Ge2O6Sn (No. 5), ε_biax = -1% in the (010) plane by PBE (remark: doubtful) -> reciprocal of the direction-averaged inverse hole effective mass 5.221 m₀
open-framework Si (Si24) by PET-OMat-S (machine-learned potential) -> energy difference ΔE with respect to the I-43m phase 5.48 meV/atom
hcp La (P63/mmc), +1.2% uniaxial strain along [11-20] by PET-MAD-S 1.6 (machine-learned potential) (remark: doubtful: it relaxed to a cell whose proportions differ from the given one's by over 8%) -> volume 37 Å³ per atom; vs lab value: unstrained La (Fm-3m): volume 37.13 Å³/atom (diffraction)
Hf2N5Nb3 (No. 166), at 20 gigapascals by PBEsol -> density of states N(E) averaged over approximately EF ± 0.2 eV 0.364 states/eV per atom
WReS3Se (P3m1) by PBE+D3(BJ) -> mass per unit volume 8.422 g/cc, mean nearest-neighbour distance 2.420 Å, a-axis length 3.211 Å, cell parameter along the c axis 12.04 Å, ⟨d⟩ from the W site to its 6 NNs 2.472 Å
Cr2K2O19Ti7 (No. 12) by PBE+U -> enthalpy of formation -3.0 eV/atom
NiPS3 (No. 12), ε_biax = +0.5% in the (001) plane by HSE06 -> theoretical minimum vertical band gap 2.965 eV, highest spin moment of any atom 1.469 μ_B; vs lab value: unstrained NiPS3 (C2/m): band gap 1.6 eV, ordered moment 1.05 μB (for Ni, by neutron diffraction)
In5N6Sc (No. 8) by GFN1-xTB (tight binding) -> volume 14 Å³ per atom
Hf2ZrTiO8 (Pmm2) by r2SCAN -> volume 11 Å³ per atom
BiSbTl2 (No. 123), uniaxially strained by +2% along [001], zero transverse strain by PBE -> density of states N(E) averaged over approximately EF ± 0.2 eV 0.520 states/eV per atom, average Fermi velocity 6.414 10⁵ m/s
Al3CuIrMo3 (No. 156) by PBEsol -> volume 15 Å³ per atom
Ge5Si3 (No. 156) by r2SCAN -> theoretical minimum vertical band gap 0.642 eV